AlNbC₂ in No. 166 by r²SCAN -> ρ0λ within the basal plane 17.04 10⁻¹⁶ Ω m², ρ0 × λ (∥ c) 19.56 10⁻¹⁶ Ω m²
Hf2Li in I4/mmm by GGA-PBE -> density of states N(E) averaged over approximately EF ± 0.2 eV 0.564 states/eV per atom, average Fermi velocity 3.952 10⁵ m/s
LuAuSn in No. 216 by DFT-LDA (remark: doubtful: the gap is so narrow that the bands may be crossed or inverted) -> computed minimum vertical band gap 1.075 eV
Be4TeSe3 in P-43m by GGA-PBEsol -> isotropic aggregate VS 3.288 km s⁻¹, Debye temperature from elastic constants 412.1 K
HInO₂ in No. 31 by GGA-PBEsol -> computed minimum vertical band gap 1.972 eV [experiment: optical gap 3.7 eV (at an unstated temperature, by diffuse reflectance, on a powder)]
Sr2ZnN2 in I4/mmm, +1.5% biaxial strain in the (001) plane by GGA-PBEsol -> E_strain 3.498 meV per atom, average of the two in-plane principal stresses (tension taken as positive) 2.020 GPa
In₂GaN₃ in No. 71 by GGA-PBEsol -> isotropic aggregate VS 3.667 km s⁻¹, Debye temperature from elastic constants 536.2 K
HGaO₂ in No. 58, cell parameters taken from HAlO₂ by GGA-PBE (remark: doubtful) -> harmonic average of the effective mass of holes over crystal directions 1.659 m_0